Calculated properties

- BiLa$_2$Cs$_3$Te$_6$ (C2/m): r²SCAN+rVV10 magnitude of C$_Q$(Bi) 82.5 MHz, max. NQR freq. (Bi) 13.7 MHz
- Pd$_5$MgSrP$_2$ (P4/mmm): r2SCAN PDOS(E$_F$) of strontium 4d orbitals per eV per atom of Sr 0.22, PDOS(E$_F$) of palladium 4d orbitals per eV per atom of Pd 0.24, PDOS(E$_F$) of phosphorus 3p orbitals per eV per atom of P 0.31
- CrFeCoO$_4$ (Imma): HSE06 magnitude of the largest Fe magnetic moment within atomic spheres 3.79 μ_B, magnitude of the largest Co magnetic moment within atomic spheres 2.56 μ_B, magnitude of the largest Cr magnetic moment within atomic spheres 2.42 μ_B
- MoTaTi (C2/m): r2SCAN Ti-site V$_{zz}$ 1.22 ×10²¹ V/m², Ti-site field-gradient asymmetry parameter 0.04, magnitude of C$_Q$(Ti) 7.28 MHz, max. NQR freq. (Ti) 1.56 MHz, Ta-site V$_{zz}$ -1.55 ×10²¹ V/m², Ta-site field-gradient asymmetry parameter 0.37
- Al$_2$In$_2$La$_3$ (C2/m): r2SCAN plasma energy ħω_p 2.66 eV, v$_F$,rms 3.46 ×10⁵ m/s, λ × ρ$_0$ 25.4 ×10⁻¹⁶ Ω m², smallest principal plasma frequency 2.26 eV, plasma frequency along the direction where it is highest 3.12 eV, electrical resistivity times electron mean free path (ρ·λ) for transport along the best axis 19.1 ×10⁻¹⁶ Ω m²
- CaAgGa3 (Cmcm): r2SCAN unscreened intraband plasma energy 5.49 eV, unscreened plasma energy (minimum over polarisation directions) 5.06 eV, lowest plasmon energy 12.51 eV, −ε′/ε″ (633 nm) 0.24, percentage of solar radiation absorbed by an opaque slab 34 %, fraction of daylight transmitted by a 10-nm-thick film 26 %
- TbBi2O4Br (P4/mmm): HSE06 (remark: 4f levels left out) computed E$_g$ 2.3 eV
- Ga$_5$PtNp (P4/mmm): r2SCAN Fermi-level density of states g(E$_F$) in the presence of SOC 0.38 per eV per atom
- PbNa$_3$K$_3$Cl$_8$ (R$\bar{3}$m): r²SCAN+rVV10 shifted to the HSE06 gap static refractive index n(0) 1.67, ε$_{inf}$ 2.79, n(589 nm) 1.70, optical birefringence (λ → ∞) 0.007, birefringence at 589 nm 0.008, Abbe number V$_d$ 32
- Zn$_4$Ag$_4$La$_3$ (Immm): r2SCAN computed E$_g$ 0.0 eV
- CH4FrN3 (Pnma): HSE06 computed minimum direct band gap 5.05 eV, computed band gap including spin-orbit coupling 5.03 eV, computed direct band gap with SOC 5.05 eV
- LaY2Ga (P4/mmm): r2SCAN reflectance dip wavelength 570 nm, reflectance at the dip 53 %
- Cu$_3$PtSr$_2$Sb$_4$ (P$\bar{4}$m2): r2SCAN interband contribution to ε$_2$ at 0.5 eV 77, interband contribution to ε$_2$ at 0.75 eV 54, interband contribution to ε$_2$ at 1 eV 23, interband contribution to ε$_2$ at 1.25 eV 9.4, interband contribution to ε$_2$ at 1.5 eV 5.9, interband contribution to ε$_2$ at 2 eV 7.0
- HfCdBr$_6$ (P$\bar{3}$1c): r²SCAN+SOC energy separation of the spin-split valence bands 0.00 meV, valence-band spin-splitting coefficient α 0.00 eV Å, spin-orbit-induced spin splitting in the conduction band 0.00 meV, conduction band spin splitting parameter α$_c$ 0.00 eV Å
- C12H38CuO14S8 (P-1): r²SCAN+rVV10 onset of opposite-spin states below the top of the valence band 0.40 eV, opposite-spin CBM relative to the overall CBM 2.54 eV
- IrNi$_3$La$_2$ (R$\bar{3}$m): r2SCAN CIELAB lightness L* 76, a* value 4, colour coordinate b* -3, C* value in CIELAB color space 5
- Ba2ScNbS6 (R-3m): r2SCAN electron effective mass in the ab plane 0.31 m_0, effective mass of electrons along the crystallographic c axis 0.27 m_0
- CsPaOBr4 (C2/m): r²SCAN+rVV10 enthalpy of formation -2.2 eV atom⁻¹
- Ag$_4$RuSc$_5$ (P4/mmm): r2SCAN Ru-site V$_{zz}$ 4.48 ×10²¹ V/m², Ru-site field-gradient asymmetry parameter 0.00, magnitude of C$_Q$(Ru) 49.8 MHz, max. NQR freq. (Ru) 15.0 MHz
- MgIrAl5 (P4/mmm): r2SCAN energy width ΔE of the hyperbolic window 0.00 eV, interband ε$_2$ averaged over 800–2500 nm 41
- Tl$_2$Pd$_3$P$_4$O$_{14}$ (Imma): r2SCAN nearest-neighbour bond length d(P–O) 1.52 Å, nearest-neighbour bond length d(Pd–O) 2.01 Å, nearest-neighbour bond length d(Tl–O) 2.93 Å
- IrSb3S6 (P21/m): r²SCAN+rVV10 enthalpy of formation -0.3 eV atom⁻¹
- ruarsite (RuAsS): r2SCAN formation energy relative to the convex hull 0.0 meV/atom, crystal binding energy relative to isolated atoms 4.64 eV atom⁻¹, theoretical density 7.09 g/cc; vs lab value: density 7.08 g/cm³ (arsenopyrite type, 298 K, X-ray density)
- Ni$_{12}$Sc (I4/mmm): r2SCAN ρ × λ (worst axis) 10.8 ×10⁻¹⁶ Ω m², spin polarisation of the current 56 %
- gamma-germanium telluride: r²SCAN+rVV10 stiffness matrix element C$_{44}$ 54.4 GPa, stiffness matrix element C$_{55}$ 20.9 GPa, stiffness matrix element C$_{66}$ 22.5 GPa
- InBeRbCl$_4$ (P2$_1$/m): r²SCAN+rVV10 average Rb Bader charge 0.86 e, average Be Bader charge 1.72 e, average In Bader charge 0.82 e, average Cl Bader charge -0.85 e
- C$_2$H$_6$O$_6$S$_2$Zn (Cc): r²SCAN+rVV10 cell volume per atom 10 Å^3/atom; vs lab value: volume 10.58 Å³/atom (295 K, diffraction)
- AuPdSc$_2$ (P4/mmm): r2SCAN n(Sc 3d) per atom summed over filled states 1.8, centre of gravity of the occupied Sc 3d states with respect to the Fermi energy -2.40 eV, n(Pd 4d) per atom summed over filled states 9.3, centre of gravity of the occupied Pd 4d states with respect to the Fermi energy -3.64 eV, n(Au 5d) per atom summed over filled states 9.6, centre of gravity of the occupied Au 5d states with respect to the Fermi energy -5.24 eV
- Ni$_3$Nb$_2$B$_2$ (Cmmm): r2SCAN plasma energy ħω_p 3.28 eV, v$_F$,rms 2.91 ×10⁵ m/s, λ × ρ$_0$ 14.7 ×10⁻¹⁶ Ω m², smallest principal plasma frequency 2.13 eV, plasma frequency along the direction where it is highest 3.90 eV, electrical resistivity times electron mean free path (ρ·λ) for transport along the best axis 11.3 ×10⁻¹⁶ Ω m²
- rubidium tetrabromozincate (P2$_1$/c): r²SCAN+rVV10 shifted to the HSE06 gap real part of the refractive index for E ∥ a at 589 nm 1.75, index of refraction at 589 nm for light polarized perpendicular to the ab-plane 1.75, refractive index n along [010] at λ = 589 nm 1.76
- Ga$_6$TaHf (P4/mmm): r2SCAN magnitude of C$_Q$(Ta) 1241 MHz, max. NQR freq. (Ta) 266 MHz
- Al$_3$Mn$_2$Si$_2$ (Cm): r2SCAN incompressibility 124 GPa